Formula, Symmetry, System, Method, Remark, Result, lab value
Sr2HfRuO6, I4/m, uniaxial strain ∥ [110]: +1.2%, DFT (PBE), -, magnetic moment 0.2 Bohr magnetons per atom, -
LiBiTi2O6, R3, (0001) plane strained biaxially by +1%, r2SCAN meta-GGA, -, theoretical VBM–CBM gap 3.1 eV, -
RbLaF4, R-3m, (0001) plane strained biaxially by +1.6%, DFT-LDA, doubtful, directional harmonic mean hole mass ⟨1/mh*⟩⁻¹ 4.121 m₀, -
MgSn2Zn3Se6, P31m, -, DFT-LDA, -, volumetric mass density 4.975 g/cm³; avg. NN distance rNN 2.490 angstrom; lattice constant a 6.890 angstrom; lattice parameter c 7.564 angstrom; mean bond length between the Sn site and its 4 nearest neighbours 2.840 angstrom, -
CsK, Pm-3m, "-3% (001) biaxial strain, out-of-plane dimension fixed", WC, -, theoretical VBM–CBM gap 0.0 eV, -
Pt3LiPd, P2/m, -, PET-OMat-S (machine-learned potential), -, E_f -0.3 eV/atom, -
CaMnSe3, I4/m, +0.75% biaxial strain in the (110) plane, DFT (PBE), not the ground state; doubtful: the cell's symmetry or starting geometry may have kept it from a lower structure, avg. NN distance rNN 2.634 angstrom; d_min(Mn–first shell) 2.401 angstrom; maximum first-shell bond length around manganese 2.421 angstrom, -
fcc iridium, Fm-3m, -, DFT-LDA, -, density of electronic states g(E) within roughly 0.2 eV on either side of the Fermi level 0.870 states/eV per atom; mean Fermi speed 8.262 10⁵ m/s; isotropic shear modulus μ (Hill approximation) 239.8 GPa; Young's modulus (Voigt–Reuss–Hill average) 599.8 GPa; c11 636.3 GPa; c12 282.9 GPa, "shear modulus 210 GPa (fcc), Young's modulus 524 GPa (annealed), C11 596 GPa (0 K), C12 242 GPa (single crystal, 300 K)"
Mg2Cd2S3Se, Cmmm, (010) plane strained biaxially by -2%, DFT (PBE), -, energy difference ΔE with respect to the unstrained lattice 7.738 meV per atom; ⟨σ∥⟩ (tension positive) -3.079 GPa, -
Li4NaF5, I4/mmm, -, DFT (PBE), -, electron effective mass 0.85 m₀, -
Al3InP4, P-43m, -0.5% biaxial strain in the (001) plane, DFT (PBEsol), -, volumetric mass density 3.091 g/cm³; avg. NN distance rNN 2.391 angstrom; d_min(Al–first shell) 2.374 angstrom; maximum first-shell bond length around aluminum 2.374 angstrom; lattice strain Δd/d0 of the (001) planes 0.528 %, -
GeSb2Se2Te2, Pmm2, -, PET-OMAD-S (machine-learned potential), -, mean atomic volume 29 Å3/atom, -